SrNiGe (Pnma): theory against experiment

Volume: lab: 22.71 Å³/atom (293 K, diffraction) | calculated: PBE 22.85 Å³/atom; r2SCAN 22.54 Å³/atom